B$_2$FePd [I$\bar{4}$m2, #119] / MACE-MPA-0 (machine-learned potential) / volume per atom: 9.2 Å^3/atom
Co3Pt2Ni3 [P-4m2], +2% biaxial strain in the (001) plane / EAM (force field) / volume per atom: 11.8 Å^3/atom
ScH2F [P4/mmm] / r²SCAN / volume per atom: 15.1 Å^3/atom
Mg$_2$O$_8$Te$_3$ [C2/c, #15] / MACE-MPA-0 (machine-learned potential) / volume per atom: 15.2 Å^3/atom
IrRu [Pm$\bar{3}$m, #221] / TPSS / volume per atom: 14.6 Å^3/atom
InLiO [C2/m, #12], at 8 GPa / r²SCAN / volume per atom: 14.6 Å^3/atom
D022 titanium trialuminide, -3% biaxial strain in the (001) plane / EAM (force field) (remark: doubtful: it relaxed to a cell whose proportions differ from the given one's by over 8%) / volume per atom: 16.3 Å^3/atom
D022 niobium trialuminide [I4/mmm, #139], +1.5% biaxial strain in the (001) plane / PBEsol / volume per atom: 16.1 Å^3/atom
Co4HfZrSi4 [C2/m] / PET-OMat-S (machine-learned potential) / volume per atom: 13.5 Å^3/atom
HfNi$_2$Si$_2$ [I4/mmm, #139], at 3 GPa / PET-OMat-S (machine-learned potential) / volume per atom: 13.3 Å^3/atom
AlGaN$_2$ [P3m1, #156] / PBEsol / volume per atom: 10.9 Å^3/atom
TiC3O8 [C2] / SevenNet-l3i5+D3(BJ) (machine-learned potential) / volume per atom: 9.1 Å^3/atom
Cd$_3$MgO$_6$Zn$_2$ [P3m1, #156], P3m1 order with 0% unlike pairs / PBE / volume per atom: 14.6 Å^3/atom
HfS$_8$Ti$_3$ [P4/mmm, #123], at 5 GPa / PET-OMat-S (machine-learned potential) / volume per atom: 17.6 Å^3/atom
Sb2S3 [C2/m] / PBE+D3(BJ) / volume per atom: 23.8 Å^3/atom [measured: Sb2S3 (Pnma): volume 24.37 Å³/atom (diffraction)]
O$_6$Si$_2$Sn [C2, #5], +0.5% uniaxial strain along [100] / MACE-MPA-0+D3(BJ) (machine-learned potential) / volume per atom: 14.1 Å^3/atom
MoS$_6$W$_2$ [P3m1, #156], -1.5% biaxial strain in the (0001) plane / LDA / volume per atom: 16.6 Å^3/atom
TaGe [F-43m] / PBEsol / volume per atom: 24.3 Å^3/atom
AsCCsY$_2$ [P4mm, #99], -1% biaxial strain in the (001) plane / PET-MAD-S 1.6 (machine-learned potential) / volume per atom: 34.3 Å^3/atom
Ag$_3$Cu$_3$Sn$_2$ [Pmm2, #25], -0.5% biaxial strain in the (001) plane / PBEsol / volume per atom: 16.1 Å^3/atom
titanium [Im$\bar{3}$m, #229] / PET-OMAD-S (machine-learned potential) / volume per atom: 16.5 Å^3/atom [measured: volume 17.68 Å³/atom (298 K, diffraction)]
monoclinic C4 Mo1 N1 V1 W3 [Cm, No. 8], +1.5% strain applied along the [100] axis / PBEsol / volume per atom: 10.1 Å^3/atom
BaLi$_2$O$_7$Ta$_2$ [I4/mmm, #139], +1.5% uniaxial strain along [110] / PBEsol / volume per atom: 12.0 Å^3/atom
SbB5N6 [Amm2] / PET-OMat-S+D3(BJ) (machine-learned potential) / volume per atom: 10.3 Å^3/atom
AgCl$_4$Sb [C2/m, #12] / PBE+D3(BJ) / volume per atom: 26.8 Å^3/atom
GeO$_8$SiTi$_2$ [Imm2, #44] / SevenNet-0+D3(BJ) (machine-learned potential) / volume per atom: 9.6 Å^3/atom
GaAlO3 [R-3], +0.8% biaxial strain in the (0001) plane / PBE / volume per atom: 9.5 Å^3/atom
Mn3Cu3Sn2 [P-6m2] / PBE / volume per atom: 14.7 Å^3/atom
Cl$_4$CuI$_2$Sr$_2$ [I4/mmm, #139], at 4.5 GPa / PBE / volume per atom: 28.6 Å^3/atom
W2Mo [Fmmm] / PET-MAD-S 1.6 (machine-learned potential) / volume per atom: 15.9 Å^3/atom
HCl [I4mm], at 1 GPa / r2SCAN+D3(BJ) (remark: doubtful) / volume per atom: 17.2 Å^3/atom [measured: HCl (Cmc21) at ambient pressure: volume 19.77 Å³/atom (diffraction)]
AlSn$_2$ [I4/mmm, #139] / SevenNet-l3i5 (machine-learned potential) / volume per atom: 24.3 Å^3/atom